Simulation summary

formula & symmetry & functional & result & lab value \\
\hline
Ca2BeN2 & C2/m & r²SCAN & density ρ 2.69 g/cc; ΔE vs. competing phases 39 meV atom⁻¹; crystal binding energy relative to isolated atoms 4.61 eV/atom & - \\
alpha-cristobalite GeO2 & P41212 & r²SCAN & volume 14.7 Å³/atom & GeO2 (P42/mnm): volume = 9.20 Å³/atom (diffraction) \\
BaSbAs2 & C2/m & optB86b-vdW & density ρ 5.78 g/cc; ΔE vs. competing phases -9 meV atom⁻¹; density of states at the Fermi energy 0.11 per eV per atom & - \\
(0001) CdI2-type germanium disulfide surface & - & r²SCAN+rVV10 & specific surface energy 0.15 J m-2 & - \\
BaCdPF & P4/nmm & HSE06 & theoretical direct gap Eg^dir 1.87 eV & - \\
(201) Fe3B2 surface & P4/mbm & r²SCAN & specific surface energy 2.51 J m-2 & - \\
Sr4Al6O12Te sodalite & - & r²SCAN & bulk elastic modulus 87 GPa & - \\
Ti2MoC2 & C2/m & r²SCAN & theoretical electronic band gap 0.00 eV & - \\